DFT results

HSE06 hybrid DFT run on Cu2MgGeSe4 [I-42m] finished: calculated band gap E_g = 1.28 eV
r²SCANh run on Ca₇SnTa₁₂O₃₈ [R3] finished: calculated band gap E_g = 3.19 eV
HSE06+D3 run on ordered Cd₀.₂₅Zn₀.₇₅Te [P4̄3m] finished: calculated band gap E_g = 2.15 eV
an optimally tuned hybrid with spin-orbit coupling run on InAsS₄ [I4̄] finished: calculated band gap E_g = 3.41 eV
HSE06 hybrid DFT run on K₃Au₃I₈ [C2/c] finished: calculated band gap E_g = 1.11 eV
HSE06 hybrid DFT run on CdBe₄Te₅ [I4̄] finished: calculated band gap E_g = 2.86 eV
HSE06 hybrid DFT run on Bi₁₄MoO₂₄ [P1] finished: calculated band gap E_g = 3.99 eV
HSE06 hybrid DFT run on CuBe₈Al₇Si₈N₂₄ [P1] finished: calculated band gap E_g = 1.74 eV
HSE06 hybrid DFT run on Tl₂CdBr₈ [C2/m] finished: calculated band gap E_g = 2.04 eV
r²SCANh run on SrCu₁₆Cd₇Sn₈S₃₂ [I4̄2m] finished: calculated band gap E_g = 1.01 eV
r²SCAN+rVV10 run on orthorhombic FeB₄ finished: calculated band gap E_g = 0.00 eV [experiment: band gap = 0 eV (a metal, no gap)]
r2SCAN meta-GGA run on Mn4FeC2 [C2] finished: calculated band gap E_g = 0.00 eV
r2SCAN meta-GGA run on HoNiGa₄ [Cmcm], spin polarisation off (remark: 4f levels left out) finished: calculated band gap E_g = 0.00 eV
an optimally tuned hybrid with spin-orbit coupling run on Y₄O₄S₃ [Amm2] finished: calculated band gap E_g = 3.54 eV
HSE06 hybrid DFT run on RbK₃(SeO₃)₂ [P3̄] finished: calculated band gap E_g = 5.68 eV
HSE06 hybrid DFT run on Sc₁₀Te₁₉ [P4₂/n] finished: calculated band gap E_g = 0.00 eV
r2SCAN meta-GGA run on MAX-phase V₂GaN finished: calculated band gap E_g = 0.00 eV
r2SCAN meta-GGA run on Mn₃GeC [Pm3̄m] finished: calculated band gap E_g = 0.00 eV
HSE06 hybrid DFT run on Cu₂Ga₂TeS₃ [C2] finished: calculated band gap E_g = 1.80 eV
HSE06 hybrid DFT run on As₂Se₃ [R3̄m] finished: calculated band gap E_g = 0.83 eV [experiment: As2Se3 (amorphous): optical gap = 1.76 eV (300 K, liquid quenched)]
HSE06 hybrid DFT run on Mg₂ZnBN₃ [P6₃/mmc] finished: calculated band gap E_g = 2.10 eV
HSE06 hybrid DFT run on Ag2Zn(SCN)4 [C2/c] finished: calculated band gap E_g = 4.22 eV
HSE06 hybrid DFT run on Zn₃Al₂Se₆ [C2] finished: calculated band gap E_g = 2.87 eV
G0W0 with spin-orbit coupling run on α-SrAl₂O₄ finished: calculated band gap E_g = 7.33 eV [experiment: band gap = 6.5 eV]